How well do first-principles methods describe NaBaFe2F9 (P21/c)?

### Volume
| source | value | notes |
|---|---|---|
| r2SCAN+U | 13.42 Å³/atom | calculated |
| experiment | 13.61 Å³/atom | diffraction |
| experiment | 13.41 Å³/atom | diffraction |